Simulation summary

RbICl [P-1], (100) surface, 9.1 Å film / DFT (LDA) / calculated minimum vertical band gap 1.750 eV
tetragonal Zn$_{7}$IrSr$_{2}$ [P-4m2, No. 115] / DFT-r2SCAN / lattice constant a 4.164 angstrom / unit-cell parameter c 11.21 angstrom
TiMo2 [P-3m1], (0001) surface, 8.3 Å film / DFT-r2SCAN / mean distance to the closest neighbouring atom 2.575 angstrom / separation of the film's two opposite outermost atomic planes 6.798 angstrom / shortest interatomic distance 2.454 angstrom
trigonal AlIn$_{2}$P$_{2}$As [P3m1, No. 156], substitutional Ru impurity at the In site (site 1 of 4), 1 in every 16 substituted / DFT-HSE06 (remark: doubtful) / calculated widest band gap in the vicinity of the Fermi level 0.267 eV / total spin magnetic moment of the cell 0.500 μB / largest atomic spin magnetic moment 0.369 μB
tetragonal SnCd$_{4}$S$_{5}$ [I4/mmm, No. 139] / MACE-MPA-0 (machine-learned potential) / Voigt–Reuss–Hill shear modulus 26.54 GPa / VRH-averaged elastic modulus E 69.99 GPa / elastic stiffness c11 98.02 GPa / elastic stiffness c12 49.30 GPa / elastic stiffness c13 45.22 GPa / elastic stiffness c33 102.5 GPa
triclinic ordered Cd$_{0.8}$Zn$_{0.2}$Se$_{0.4}$S$_{0.6}$ [P1, No. 1] / DFT-HSE06 / mass density 4.991 g cm⁻³ / mean distance to the closest neighbouring atom 2.481 angstrom / lattice constant a 5.898 angstrom / unit-cell parameter b 7.199 angstrom / unit-cell parameter c 7.221 angstrom / average bond length from S to its 4 closest atoms 2.510 angstrom
Ag2Cu7 [Immm], (110) surface, 6.3 Å film / r²SCAN+SOC / workfunction 4.65 eV
rhombohedral GaInSSe$_{2}$ [R3m, No. 160] / r²SCAN+rVV10 (remark: doubtful: it includes the strain energy of another functional's geometry) / ΔH$_{f}$ -0.74 eV/atom
orthorhombic Zn$_{2}$MgTe$_{3}$ [Cmc2$_{1}$, No. 36], (1 1 0)-oriented surface, 12.8-Å-thick slab / HISS (remark: doubtful: it includes the strain energy of another functional's geometry) / E$_{surf}$ 0.29 J m-2
Nb2VSi2 [P4/mbm], neutral Nb vacancy, 30-atom cell / optB88-vdW / mean density of states in a window of roughly ±0.4 eV centred on E$_{F}$ 0.625 states/eV per atom
monoclinic TiNb$_{3}$Hf$_{2}$C$_{6}$ [C2/m, No. 12], (1 0 0)-oriented surface, 9.5-Å-thick slab / DFT-HSE06 (remark: doubtful: it includes the strain energy of another functional's geometry) / E$_{surf}$ 3.72 J m-2
tetragonal ordered Ba$_{1.5}$Ca$_{0.5}$Mg [P4/mmm, No. 123], neutral missing Ca atom, 24 atoms per supercell, pure elements as reference / DFT-PBEsol / formation energy 0.87 eV
orthorhombic Ga$_{3}$AgSr$_{2}$ [Fmmm, No. 69], substitutional Al impurity at the Ga site (site 1 of 2), 1 in every 18 substituted / DFT-r2SCAN / lattice constant a 8.701 angstrom / unit-cell parameter b 9.075 angstrom / unit-cell parameter c 15.66 angstrom / doped-site bond distance d$_{avg}$, averaged over the 3 nearest neighbours 2.569 angstrom / per-atom volume change ΔV/V$_{0}$ 0.336 %
LiLa2RuO6 [P21/c] / DFT-PBEsol (remark: not the ground state) / largest atomic spin magnetic moment 1.592 μB [measured: ordered moment 2.2 μB (powder, for Ru, neutron diffraction)]
rhombohedral Cu$_{2}$Au$_{3}$ [R-3m, No. 166] / BEEF-vdW / mean density of states in a window of roughly ±0.4 eV centred on E$_{F}$ 0.308 states/eV per atom
monoclinic ordered Rb$_{0.5}$K$_{0.5}$FeSe$_{2}$ [C2, No. 5], substitutional Pb impurity at the Fe site (site 2 of 2), 1 in every 8 substituted / r²SCAN+rVV10 / total spin magnetic moment of the cell 4 μB / largest atomic spin magnetic moment 3.458 μB
orthorhombic Ag$_{5}$K$_{3}$F$_{8}$ [Amm2, No. 38] / PET-MAD-S 1.6 (machine-learned potential) / highest Γ-point phonon frequency of the simulation cell 324.5 cm^-1
monoclinic BiAg$_{5}$Ba$_{2}$S$_{6}$ [C2/m, No. 12] / DSH / calculated widest band gap in the vicinity of the Fermi level 2.521 eV / calculated ε(lowest unoccupied) − ε(highest occupied) 2.521 eV
tetragonal Cu$_{4}$Pt$_{5}$Mo [P4/mmm, No. 123], (1 1 0)-oriented surface, 5.8-Å-thick slab / DFT-r2SCAN / mean distance to the closest neighbouring atom 2.617 angstrom / separation of the film's two opposite outermost atomic planes 3.971 angstrom / shortest interatomic distance 2.583 angstrom
trigonal MoTiS$_{2}$Se$_{2}$ [P3m1, No. 156], neutral interstitial F atom, 24 atoms per supercell, pure elements as reference / HSE06+D3(BJ) (remark: doubtful: it includes the strain energy of another functional's geometry) / formation energy -2.19 eV
orthorhombic RuCs$_{2}$F$_{2}$I$_{2}$Br$_{2}$ [Fmmm, No. 69] / DFT-r2SCAN / volume per atom 35.6 Å^3/atom
GeAs2Te4 [R-3m], Sc substituting for Te (3-fold site), 1 in 16 / r²SCAN+rVV10 (remark: doubtful) / energy of substitution -1.79 eV
hexagonal BiZnTi$_{6}$ [P-6m2, No. 187], substitutional Ag impurity at the Bi site, 1 in every 6 substituted / DFT-PBEsol (remark: doubtful: the average over energy may be far from the value at the Fermi level itself, and can even change the other way) / mean density of states in a window of roughly ±0.4 eV centred on E$_{F}$ 1.201 states/eV per atom
PbBi2SnO6 [R-3], neutral Sn-on-Pb antisite, 40-atom cell, from the pure elements / DFT-HSE06 (remark: doubtful: it includes the strain energy of another functional's geometry) / formation energy 0.47 eV